Calculated properties

Q: What does HSE06 give for triclinic LiWO3(OH) (P-1)?
A: The computed band gap is 4.47 eV.

Q: What does r2SCAN+D4 give for orthorhombic selenium monochloride (Se2Cl2) (Aea2)?
A: The computed band gap is 2.35 eV.

Task: estimate the HSE06 result for RbNa2Au3Bi2 (P-3m1).
Answer: computed band gap 0.35 eV

Q: What does rev-vdW-DF2 give for monoclinic TaI2ClF6 (C2/c)?
A: The computed band gap is 0.96 eV.

Task: estimate the r2SCAN result for orthorhombic Y5PdTe4 (Cmcm) (nonmagnetic calculation).
Answer: computed band gap 0.00 eV

Task: estimate the G0W0 with spin-orbit coupling result for rhombohedral Li4SrP2 (R-3m).
Answer: computed band gap 2.09 eV

Q: What does HSE06 give for Sr3Cu2Sc2O5S2 (I4/mmm)?
A: The computed band gap is 3.10 eV.
In the lab, Sr3Cu2Sc2O5S2 (I4/mmm) shows a band gap of 3.3 eV (polycrystal, 295 K, diffuse reflectance).

Task: estimate the r2SCAN+rVV10 result for orthorhombic ThBC (Cmcm).
Answer: computed band gap 0.00 eV

Task: estimate the HSE06 result for Ag2CdGeSe4 (I-4).
Answer: computed band gap 1.16 eV

Task: estimate the GW (G₀W₀@r2SCAN) result for chalcopyrite magnesium silicon arsenide.
Answer: computed band gap 2.17 eV
As measured, MgSiAs2 (I-42d) has a band gap of 1.83 eV.

Q: What does DD-r2SCANH with spin-orbit coupling give for SbI3 (C2/m)?
A: The computed band gap is 2.30 eV.
In experiments on SbI3 (R-3), the band gap is 2.2 eV.

Task: estimate the r2SCAN result for cubic perovskite CsMgH3.
Answer: computed band gap 2.49 eV

Q: What does HSE06 give for monoclinic Sr2HgS3 (C2/m)?
A: The computed band gap is 3.27 eV.

Q: What does HSE06 give for orthorhombic KMgBr3 (Cmcm)?
A: The computed band gap is 4.88 eV.

Q: What does HSE06 give for monoclinic Sb2OF4 (Cm)?
A: The computed band gap is 5.73 eV.

Task: estimate the r2SCAN result for LuAs2P3 (P21/m).
Answer: computed band gap 0.21 eV

Task: estimate the GW (G₀W₀@r2SCAN) result for trigonal KB4N4Cl (P3m1).
Answer: computed band gap 6.36 eV

Q: What does HSE06 give for monoclinic BSeBr (P21)?
A: The computed band gap is 2.52 eV.

Q: What does HSE06 give for SrPbCl4 (Pmn21)?
A: The computed band gap is 4.91 eV.

Q: What does DD-r2SCANH with spin-orbit coupling give for rhombohedral PbCd(CO3)2 (R-3)?
A: The computed band gap is 6.20 eV.

Q: What does HSE06 give for triclinic Hg8Sb3O4F15 (P-1)?
A: The computed band gap is 3.21 eV.

Q: What does DD-r2SCANH with spin-orbit coupling give for rhombohedral SrHgO2 (R-3m)?
A: The computed band gap is 5.12 eV.

Task: estimate the PBEsol result for tetragonal ScIrPd2H2 (I4/mmm).
Answer: computed band gap 0.00 eV

Task: estimate the r2SCAN result for tetragonal RaTeI (P4bm).
Answer: computed band gap 1.18 eV

Q: What does HSE06 give for K2Ga2As2O7 (Imm2)?
A: The computed band gap is 4.76 eV.

Task: estimate the r2SCAN result for tetragonal LaRu2Ge2 (I4/mmm).
Answer: computed band gap 0.00 eV

Task: estimate the HSE06 with spin-orbit coupling result for rhombohedral CaPbTi2O6 (R3).
Answer: computed band gap 3.38 eV

Task: estimate the DD-RSH-CAM with spin-orbit coupling result for Mg3ZnO4 (I4/mmm).
Answer: computed band gap 6.31 eV

Q: What does r2SCAN+rVV10 give for tetragonal indium monotelluride?
A: The computed band gap is 0.00 eV.
When InTe (I4/mcm) is measured, the band gap is 0.4 eV (tetragonal TlSe-type, 77 K, scanning tunnelling spectroscopy).

Task: estimate the HSE06+D3 result for GaSe (P-3m1).
Answer: computed band gap 1.56 eV
As measured, GaSe (phase not stated) has a band gap of 2.0 eV (approximate value).

Q: What does HSE06 give for K2(NH3)H2 (Cm)?
A: The computed band gap is 4.47 eV.

Task: estimate the HSE06 result for rhombohedral SnSb2Te3I2 (R-3m).
Answer: computed band gap 0.92 eV